DFT results

[LDA] Zn₃Pb₃STe₅ in P3m1, #156: computed energy gap = 0.6 eV
[PBE+D3(BJ)] AuAlTeSe in Pmm2, at 2 GPa: computed energy gap = 0.0 eV
[LDA (VWN)] ordered MoSe₀.₅Te₁.₅, free-standing 2D crystal: computed energy gap = 1.2 eV
[revPBE] SnZnO₃ in R32, #155, relaxed from the R32 structure: computed energy gap = 1.3 eV; vs expt.: SnZnO3 (R-3): optical gap = 3.7 eV (at an unstated temperature, by optical absorption)
[PBE] rutile TiO₂, +4.5% [110] uniaxial strain: computed energy gap = 1.9 eV; vs expt.: unstrained TiO2 (rutile, P42/mnm): band gap = 3.03 eV
[PBE+D3(BJ)] VMo₂WTeO₇ in Cm, #8: computed energy gap = 0.0 eV
[LDA+U] layered α-AlLiO₂: computed energy gap = 6.4 eV
[PBEsol] Zr₃LaSi₄ in Pm, #6, (001) in-plane biaxial strain of -0.75%: computed energy gap = 0.0 eV
[optB88-vdW] Pd₉PtFeMn in P3m1, #156, lattice fixed to that of MnFePtNi₉: computed energy gap = 0.0 eV
[GW (G0W0 from PBE)] AgHF₂ in R3̄m, #166: computed energy gap = 4.6 eV
[PBEsol] ordered AsSeBr₀.₂₅Cl₀.₂₅I₀.₅, free-standing 2D crystal, uniaxial Δa/a_0 = +0.75%, with a the shortest lattice vector (remark: doubtful: the k-points may have missed a band edge, or a crossing of bands): computed energy gap = 1.2 eV
[PBE+SOC] AlSb in F-43m: computed energy gap = 1.0 eV; vs expt.: band gap = 1.58 eV (sphalerite, 300 K, indirect)
[WC] MoNb₃O₈ in Cmmm, #65, (100) in-plane biaxial strain of -1%: computed energy gap = 0.0 eV
[HSE06] InTe in C2/m, #12 (remark: doubtful: the step to a band edge, which was taken from another method's bands, may not hold here): computed energy gap = 0.5 eV; vs expt.: InTe (tetragonal TlSe-type, I4/mcm): band gap = 0.4 eV (77 K, scanning tunnelling spectroscopy)
[BLYP] AlGa2N3 in P3m1: computed energy gap = 2.5 eV; vs expt.: AlGa2N3 (alloy, P63mc): band gap = 4.09 eV (film, photoluminescence peak)
[HSE06@PBE] Hf3Si3N8 in C2: computed energy gap = 3.1 eV
[PBEsol] AlAg in R3̄m, #166, lattice fixed to that of InAl: computed energy gap = 0.0 eV
[PBE] orthorhombic tridymite (SiO₂) in C222₁, #20, -0.5% [100] uniaxial strain: computed energy gap = 5.6 eV; vs expt.: unstrained SiO2 (phase not stated): band gap = 9.0 eV (300 K)
[HSE06@PBE] ordered CdS₀.₅Se₀.₅ in P3m1, #156, P3m1 site ordering, fraction of unlike pairs = 33%: computed energy gap = 1.6 eV
[PBEsol] Ti₃Si₃N₈ in R3, #146: computed energy gap = 1.6 eV
[mBJ] HfSe2 in P42/nmc: computed energy gap = 0.9 eV; vs expt.: HfSe2 (CdI2 type, P-3m1): band gap = 1.13 eV (indirect, optical absorption)
[r2SCAN] body-centered cubic Au: computed energy gap = 0.0 eV; vs expt.: Au (Fm-3m): band gap = 0 eV (a metal, no gap)
[PBEsol] MoHfN₂ in P6̄m2, #187, (0001) in-plane biaxial strain of -4.5%: computed energy gap = 0.0 eV
[WC] T2-Al₂MgC₂ in P3̄m1, #164, -2.4% (112̄0) biaxial strain, out-of-plane dimension fixed: computed energy gap = 1.6 eV
[PW91] Pt₇Si₄ in P6̄m2, #187: computed energy gap = 0.0 eV
[PBE0] AuLiCl₂ in P3m1, #156: computed energy gap = 2.9 eV
[GW (G0W0 from PBE)] cubic TiBaO₃, +1.6% (001) biaxial strain, out-of-plane dimension fixed: computed energy gap = 2.9 eV; vs expt.: unstrained TiBaO3 (Pm-3m): band gap = 3.41 eV (thermal gap from high-temperature equilibrium conductivity (above 600 C), conductivity minimum vs PO2)
[LDA] Cu₃PtAs₂ in P4̄m2, #115, +3% [001]/[110] shear strain: computed energy gap = 0.0 eV
[GLLB-SC] chalcopyrite AgGaSe2 in I-42d: computed energy gap = 1.1 eV; vs expt.: band gap = 1.8 eV (chalcopyrite, 298 K)
[PBE] YBiAl2O6 in I-42m: computed energy gap = 2.7 eV
[HSE06] ordered ZnGa₀.₅Al₁.₅O₄ in R3̄m, #166, lattice fixed to that of Zn₂InAl₃O₈: computed energy gap = 4.9 eV
[r2SCAN] SnGeSe4 in P21/c: computed energy gap = 0.0 eV